crystal  space group  experiment  functional  volume [Å³/atom]
Ge5Si  Imm2  -  optB88-vdW  23.6
ISbSn<sub>2</sub>  P3m1, trigonal  -  PBEsol  37.4
Sn3C2Ge  I-4m2  -  PET-OMAD-S (machine-learned potential)  19.5
B1 LuN  -  volume 13.53 Å³/atom (diffraction)  PBEsol  13.0